{"formula": "rubidium lead tin iodide (Rb₂PbSnI₆)", "sg": "P4/mmm", "xc": "PET-OMat-S+D3(BJ) (machine-learned potential)", "cell volume per atom [Å3/atom]": 48.3}
{"formula": "RuCuAl2", "sg": "P4/mmm", "xc": "GGA-PBEsol", "θD from elastic constants [K]": 510.8}
{"formula": "manganese ruthenium phosphide (MnRuP₂)", "sg": "P2₁/m", "case": "-4.5% biaxial strain parallel to (100)", "xc": "PET-MAD-S 1.6 (machine-learned potential)", "ΔE vs. the undeformed cell [meV atom⁻¹]": 64.88, "average in-plane normal stress (+ tensile, − compressive) [GPa]": -20.94}
{"formula": "TlO₄Cl", "sg": "F-43m", "xc": "r²SCAN", "computed energy gap [eV]": 5.26}
{"formula": "Y₂PF₃", "sg": "Cmmm", "case": "P = 4 GPa", "xc": "GGA-PBEsol", "computed energy gap [eV]": 0.77}
{"formula": "Zr₂Si₃C₂Ge₃", "sg": "R3m", "xc": "LDA", "remark": "doubtful: it includes the strain energy of another functional's geometry", "ΔEf [eV atom⁻¹]": 0.18}
{"formula": "strontium magnesium sulfide (SrMgS₂)", "sg": "R-3m", "xc": "LAK", "harmonic mean of the directional hole effective masses [m_0]": 0.555}
{"formula": "yttrium scandium nitride (YSc₂N₃)", "sg": "P-3m1", "case": "+1% biaxial strain parallel to (0001)", "xc": "GGA-PBEsol", "unit-cell parameter a [Å]": 3.289, "cell length c [Å]": 15.87, "calculated density [g cm⁻³]": 4.933, "average distance from each atom to its closest neighbor [Å]": 2.299, "shortest Y–neighbor distance in the first coordination shell [Å]": 2.376, "distance from Y to its farthest first-shell neighbor [Å]": 2.376}
{"formula": "strontium manganese cobalt arsenide (SrMnCoAs₂)", "sg": "I-4m2", "case": "+1.6% biaxial strain parallel to (001)", "xc": "GGA-PBEsol", "computed energy gap [eV]": 0.00}
{"formula": "tungsten molybdenum oxide (W₂MoO₉)", "sg": "Cmmm", "case": "-2% biaxial strain parallel to (001)", "xc": "GGA-PBEsol", "cell volume per atom [Å3/atom]": 14.5}
{"formula": "scandium tantalate (ScTaO₄)", "sg": "Pmn2₁", "xc": "GGA-PBE", "remark": "doubtful", "harmonic mean of the directional hole effective masses [m_0]": 3.753}
{"formula": "tin cadmium oxide (SnCdO₂)", "sg": "P4mm", "case": "in the unit cell of SnZnO₂", "xc": "r2SCAN+D3(BJ)", "electron effective mass m* [m_0]": 0.33}
{"formula": "Sn₂CdSSe₂", "sg": "P3m1", "xc": "GGA-PBEsol", "cell volume per atom [Å3/atom]": 24.1}
{"formula": "Pt2NiGe2", "sg": "Amm2", "case": "at 7.5 GPa", "xc": "GGA-PBE", "unit-cell parameter a [Å]": 7.518, "b [Å]": 3.357, "cell length c [Å]": 11.79, "calculated density [g cm⁻³]": 13.26, "average distance from each atom to its closest neighbor [Å]": 2.466, "shortest Ge–neighbor distance in the first coordination shell [Å]": 2.422}
{"formula": "lanthanum arsenide (LaAs)", "sg": "P6₃/mmc", "case": "initial structure: NiAs type", "xc": "SevenNet-0 (machine-learned potential)", "ΔEf [eV atom⁻¹]": -1.45, "experiment": "LaAs (NaCl structure, Fm-3m): formation enthalpy = -73 kcal/mol"}
{"formula": "tantalum niobium carbide (TaNbC)", "sg": "P2/m", "case": "-1% biaxial strain parallel to (001)", "xc": "GGA-PBEsol", "distance from C to its farthest first-shell neighbor [Å]": 2.184, "lattice strain Δd/d0 of the (001) planes [%]": 0.742}
{"formula": "rock-salt ScS", "sg": "Fm-3m", "case": "-1% biaxial strain in the (001) plane", "xc": "r²SCAN", "lowest zone-centre optic mode frequency (negative when imaginary) [cm^-1]": 307.3}
{"formula": "WMo3S5Se3", "sg": "Cm", "case": "-1.5% biaxial strain in the (100) plane", "xc": "GFN1-xTB (tight binding)", "remark": "doubtful: it relaxed to a cell whose proportions differ from the given one's by over 8%", "cell volume per atom [Å3/atom]": 17.7}
{"formula": "Na2NiTiO4", "sg": "P2/m", "case": "+1.5% biaxial strain in the (100) plane", "xc": "HSE", "largest on-site spin moment [μB]": 1.696}
{"formula": "Ge2BiGaTe5", "sg": "P3m1", "case": "at 3 GPa", "xc": "rVV10", "cell volume per atom [Å3/atom]": 28.5}
{"formula": "wurtzite lithium bromide", "xc": "PET-OMAD-S (machine-learned potential)", "second-order elastic constant C44 [GPa]": 5.57, "VRH Poisson's ratio": 0.378, "aggregate compressional wave velocity VP [km/s]": 3.056, "transverse elastic wave velocity in the polycrystal [km/s]": 1.352, "θD from elastic constants [K]": 156.4, "experiment": "LiBr (Fm-3m): longitudinal speed of sound = 3.621 km/s (isotropic speed), transverse speed of sound = 2.07 km/s (at 298 K), Debye temperature = 340 K (from measurements near half the Debye temperature); LiBr (rock salt, Fm-3m): Poisson's ratio = 0.259 (300 K, Hill average of single-crystal elastic constants, ultrasonic pulse)"}
{"formula": "tetragonal lanthanum oxyfluoride", "sg": "P4/nmm", "case": "uniaxial [110] strain of -3.6%, laterally clamped", "xc": "PBE+D3", "ΔE vs. the undeformed cell [meV atom⁻¹]": 13.92, "uniaxial stress (tension positive) [GPa]": -7.790}
{"formula": "MnMgSSe", "case": "sheet, on the lattice of MnFeSSe", "xc": "GGA-PBEsol", "net magnetization [μB per atom]": 1.09}
{"formula": "W2NbAl9", "sg": "P-1", "xc": "SCAN", "D(E) averaged from about 0.4 eV below to about 0.4 eV above EF [states/eV per atom]": 0.240}